| Formula | Space group | experimental value | Method | Calculated E_g^dir [eV] | VBM quasiparticle weight Z | Spectral weight of the quasiparticle peak at the CBM | Calculated fundamental gap including spin–orbit effects [eV] | Calculated smallest same-k valence-to-conduction gap with SOC [eV] |
|---|---|---|---|---|---|---|---|---|
| Ge2SeS | P21/m | Ge2SeS (alloy, Pnma): smallest direct gap 1.38 eV (polarised absorption and photoreflectance), band gap 1.28 eV (optical absorption) | GW (G0W0@r2SCAN) | 1.72 | 0.77 | 0.78 | 1.71 | 1.71 |